First-principles data

La6SnS4 (Cmcm) by r2SCAN+rVV10 → volume per atom 28 Å³/atom
K3LiTe2 (Ibam) by r2SCAN+rVV10 → volume per atom 37 Å³/atom
Sc3RhCu (Cmcm) by r2SCAN → volume per atom 19 Å³/atom
La3AuZn3 (Imm2) by r2SCAN → volume per atom 25 Å³/atom
Ca2Au3Zn5 (P-4m2) by r2SCAN → volume per atom 19 Å³/atom
Rh3Te2 (P21/m) by r2SCAN → volume per atom 20 Å³/atom; vs lab value: Rh3Te2 (Cmcm): volume 17.70 Å³/atom (diffraction)
UReB3 (P63/mmc) by r2SCAN → volume per atom 11 Å³/atom; vs lab value: volume 11.40 Å³/atom (diffraction)
ThNbN3 (Cmcm) by r2SCAN → volume per atom 15 Å³/atom
RaAgTeF (P4/nmm) by r2SCAN+rVV10 → volume per atom 26 Å³/atom
SrZnCmRuO6 (Pc) by r2SCAN → volume per atom 12 Å³/atom
Cs3RbCd2Br8 (P-3m1) by r2SCAN+rVV10 → volume per atom 42 Å³/atom
Rb8ThMo6O24 (C2/c) by r2SCAN → volume per atom 18 Å³/atom; vs lab value: volume 18.09 Å³/atom (293 K, diffraction)
Ba3CrHf2O9 (C2/m) by r2SCAN+U → volume per atom 14 Å³/atom
Fe2IrGa (P4/mmm) by r2SCAN → volume per atom 13 Å³/atom
Al4Pu4O11 (Pm) by r2SCAN+U → volume per atom 11 Å³/atom
SnTaV2O8 (Cmmm) by r2SCAN+U → volume per atom 11 Å³/atom
MoOI2 (C2/m) by r2SCAN+U+rVV10 → volume per atom 27 Å³/atom
Fr2AgPuBr6 (Fm-3m) by r2SCAN+rVV10 → volume per atom 36 Å³/atom
YCu4As2 (P42/mnm) by r2SCAN → volume per atom 15 Å³/atom
iron(III) oxyfluoride (P21) by r2SCAN+U → volume per atom 11 Å³/atom
Na3RhH6 (Pnma) by r2SCAN → volume per atom 11 Å³/atom
CoCu (R-3m) by r2SCAN → volume per atom 11 Å³/atom
LaMn12 (I-4m2) by r2SCAN → volume per atom 17 Å³/atom
Nb2W3Mo2 (C2/m) by r2SCAN → volume per atom 16 Å³/atom